Calculated properties

- Si₄As₂S₁₁ (space group #38): DFT (r2SCAN) density 2.01 g/cm³, energy above competing phases 34 meV/atom, cohesive energy 3.90 eV/atom
- BaMg(CO3)2 (space group P63/m): DFT (r2SCAN) volume 12 Å³ per atom [lab value: BaMg(CO3)2 (R32): volume 12.21 Å³/atom (diffraction)]